Task: estimate the r2SCAN+rVV10 result for Fe2RbCl2F5 [#63].
Answer: formation energy from the elements -2.3 eV/atom

Q: What does r2SCAN give for MnCrSe2 [C2/m]?
A: The volume is 20 Å³/atom.

Task: estimate the HSE06 result for SrAg2SiS4 [#121].
Answer: calculated smallest direct band-gap energy Eg,dir 2.39 eV

Task: estimate the r2SCAN result for K2Cu3RhO6 [R-3m] (remark: the magnetic order is undecided).
Answer: largest atomic magnetic moment 0.52 μ_B, Js 0.17 T, abs(P(EF)) 31 % and energy by which FM order is favored over the best competing order 0.0 meV per magnetic atom

Task: estimate the r2SCAN result for SnZnRuLi [#216].
Answer: formation energy from the elements -0.2 eV/atom

Experiment gives CaTiN2 (Pmmn) a volume of 13.41 Å³/atom (293 K, diffraction).
Task: estimate the r2SCAN+rVV10 result for CaTiN2 [Pmmn].
Answer: volume 13 Å³/atom

Task: estimate the HSE06 with spin-orbit coupling result for Ba2MgUO6 [Fm-3m].
Answer: difference between the direct and fundamental band gaps (HSE06+SOC) 0.01 eV and SOC-induced band gap narrowing (HSE06) 0.31 eV

Q: What does r2SCAN+rVV10 give for GaBiSe2 [#166]?
A: The volume is 26 Å³/atom.